compound & space group & case & experimental value & method & result \\
\hline
phenakite-type Be$_2$GeO$_4$ & - & temperature: 300 & - & r2SCAN meta-GGA & lattice thermal conductivity along [001] at 300 K obtained by solving the BTE with r2SCAN force constants 43.06 W/(m K); r2SCAN lattice thermal conductivity to linear CTE ratio κ$_L$/α at 300 K 11.08 MW/m \\
ZnBe31O32 & P-43m & temperature: 300 & - & r2SCAN meta-GGA & lattice thermal conductivity along [001] at 300 K obtained by solving the BTE with r2SCAN force constants 97.55 W/(m K) \\
CsTaO3 & P4mm & temperature: 300 & - & r2SCAN meta-GGA & lattice thermal conductivity along [001] at 300 K obtained by solving the BTE with r2SCAN force constants 2.03 W/(m K) \\
BeBr$_2$ (beryllium bromide) & P4$_2$/nmc, tetragonal & temperature: 300 & - & r2SCAN+rVV10 & lattice thermal conductivity along [001] at 300 K obtained by solving the BTE with r2SCAN force constants 0.82 W/(m K) \\
BeCuLiS$_4$Si & I$\bar{4}$, tetragonal & temperature: 300 & - & r2SCAN meta-GGA & lattice thermal conductivity along [001] at 300 K obtained by solving the BTE with r2SCAN force constants 7.83 W/(m K) \\
Ru3RhSb9Te3 & R3 & temperature: 300, grain: 50 & - & r2SCAN meta-GGA & lattice thermal conductivity along [001] at 300 K obtained by solving the BTE with r2SCAN force constants 12.27 W/(m K); κ$_L$/κ$_L$,bulk for a grain size of 50 nm (r2SCAN, 300 K) 30 % \\
B$_2$S$_4$Zn & I$\bar{4}$, tetragonal & temperature: 300 & - & r2SCAN meta-GGA & lattice thermal conductivity along [001] at 300 K obtained by solving the BTE with r2SCAN force constants 18.67 W/(m K) \\
Cs$_6$GaSb$_4$Tl & P2$_1$/m, monoclinic & temperature: 300 & - & r2SCAN meta-GGA & lattice thermal conductivity along [001] at 300 K obtained by solving the BTE with r2SCAN force constants 0.14 W/(m K) \\
As$_4$K$_6$Mg$_3$S$_{14}$ & I2$_1$3, cubic & temperature: 300 & - & r2SCAN meta-GGA & lattice thermal conductivity along [001] at 300 K obtained by solving the BTE with r2SCAN force constants 0.47 W/(m K) \\
ZrRhAs & F-43m & temperature: 300 & - & r2SCAN meta-GGA & lattice thermal conductivity along [001] at 300 K obtained by solving the BTE with r2SCAN force constants 23.16 W/(m K) \\
Ge$_4$Li$_3$MoNb$_3$Ru$_4$ & Cm, monoclinic & temperature: 300 & - & r2SCAN meta-GGA & lattice thermal conductivity along [001] at 300 K obtained by solving the BTE with r2SCAN force constants 17.43 W/(m K); κ$_L$(isotopically pure)/κ$_L$(natural) − 1 (r2SCAN, 300 K) 8.9 % \\
cubic BAs & F-43m & temperature: 300 & thermal conductivity 1320 W/(m K) (295 K) & r2SCAN+rVV10 & lattice thermal conductivity along [001] at 300 K obtained by solving the BTE with r2SCAN force constants 1424.94 W/(m K) \\
Na2CaTi3W3FeCo5As9 & P31m & temperature: 300 & - & r2SCAN meta-GGA & lattice thermal conductivity along [001] at 300 K obtained by solving the BTE with r2SCAN force constants 2.13 W/(m K) \\
chalcopyrite CdSiAs2 & I-42d & temperature: 300, grain: 50 & - & r2SCAN meta-GGA & lattice thermal conductivity along [001] at 300 K obtained by solving the BTE with r2SCAN force constants 7.16 W/(m K); κ$_L$/κ$_L$,bulk for a grain size of 50 nm (r2SCAN, 300 K) 31 % \\
VOF$_3$ (vanadium(V) oxyfluoride) & I4$_1$/a, tetragonal & temperature: 300 & - & r2SCAN meta-GGA & lattice thermal conductivity along [001] at 300 K obtained by solving the BTE with r2SCAN force constants 0.51 W/(m K) \\
barium nickelate (BaNiO3) & P6_3cm, No. 185 & temperature: 300 & - & r2SCAN meta-GGA & lattice thermal conductivity along [001] at 300 K obtained by solving the BTE with r2SCAN force constants 37.59 W/(m K) \\
O$_6$SnTeZn & P4$_2$nm, tetragonal & temperature: 300 & - & r2SCAN meta-GGA & lattice thermal conductivity along [001] at 300 K obtained by solving the BTE with r2SCAN force constants 14.69 W/(m K) \\
Al2Si2O7 & P-1 & temperature: 300 & - & r2SCAN meta-GGA & lattice thermal conductivity along [001] at 300 K obtained by solving the BTE with r2SCAN force constants 25.65 W/(m K) \\
BeSiN$_2$ (beryllium silicon nitride) & Pmc2$_1$, orthorhombic & temperature: 300, grain: 20 & - & r2SCAN meta-GGA & lattice thermal conductivity along [001] at 300 K obtained by solving the BTE with r2SCAN force constants 168.88 W/(m K) \\
GeTe$_5$Zn$_4$ & P3m1, trigonal & temperature: 300 & - & r2SCAN+rVV10 & lattice thermal conductivity along [001] at 300 K obtained by solving the BTE with r2SCAN force constants 2.52 W/(m K) \\
AuBa$_2$P & Fm$\bar{3}$m, cubic & temperature: 300 & - & r2SCAN+rVV10 & lattice thermal conductivity along [001] at 300 K obtained by solving the BTE with r2SCAN force constants 1.27 W/(m K) \\
P$_2$Si$_3$Zn & I$\bar{4}$m2, tetragonal & temperature: 300, grain: 20 & - & r2SCAN meta-GGA & lattice thermal conductivity along [001] at 300 K obtained by solving the BTE with r2SCAN force constants 28.25 W/(m K) \\
AlAs$_2$Cs$_2$IZn & I$\bar{4}$m2, tetragonal & temperature: 300 & - & r2SCAN meta-GGA & lattice thermal conductivity along [001] at 300 K obtained by solving the BTE with r2SCAN force constants 0.67 W/(m K) \\
AsS$_3$Sc & Pnma, orthorhombic & temperature: 300 & - & r2SCAN+rVV10 & lattice thermal conductivity along [001] at 300 K obtained by solving the BTE with r2SCAN force constants 1.97 W/(m K) \\
O$_4$SnZr & Cmmm, orthorhombic & temperature: 300, grain: 20 & - & r2SCAN meta-GGA & lattice thermal conductivity along [001] at 300 K obtained by solving the BTE with r2SCAN force constants 39.37 W/(m K) \\
Mg2SeS & R-3m & temperature: 300 & - & r2SCAN+rVV10 & lattice thermal conductivity along [001] at 300 K obtained by solving the BTE with r2SCAN force constants 5.95 W/(m K) \\
BiCa$_2$O$_6$Ta & P2$_1$, monoclinic & temperature: 300 & - & r2SCAN meta-GGA & lattice thermal conductivity along [001] at 300 K obtained by solving the BTE with r2SCAN force constants 1.90 W/(m K) \\
CdTe$_2$ & Pa$\bar{3}$, cubic & temperature: 300 & - & r2SCAN+rVV10 & lattice thermal conductivity along [001] at 300 K obtained by solving the BTE with r2SCAN force constants 0.78 W/(m K) \\
ordered Hg$_{0.5}$Zn$_{0.5}$Se & I$\bar{4}$2d, tetragonal & temperature: 300 & - & r2SCAN+rVV10 & lattice thermal conductivity along [001] at 300 K obtained by solving the BTE with r2SCAN force constants 0.93 W/(m K) \\
Nb$_3$O$_6$Sc & P$\bar{6}$2m, hexagonal & temperature: 300 & - & r2SCAN meta-GGA & lattice thermal conductivity along [001] at 300 K obtained by solving the BTE with r2SCAN force constants 16.12 W/(m K) \\
VO(AsO4) & P4/n & temperature: 300 & - & r2SCAN+rVV10 & lattice thermal conductivity along [001] at 300 K obtained by solving the BTE with r2SCAN force constants 4.16 W/(m K) \\
Mg2SnO4 & Cmmm & temperature: 300 & - & r2SCAN meta-GGA & lattice thermal conductivity along [001] at 300 K obtained by solving the BTE with r2SCAN force constants 11.05 W/(m K); κ$_L$(isotopically pure)/κ$_L$(natural) − 1 (r2SCAN, 300 K) 1.6 % \\